Computed values

## CaZnOS (calcium zinc oxysulfide) (P6₃mc)
a hybrid's calculation of manganese's light (HSE06 ΔSCF on r²SCAN+U's structure, scaled to measurement) results
energy of Mn²⁺'s emission: 1.93 eV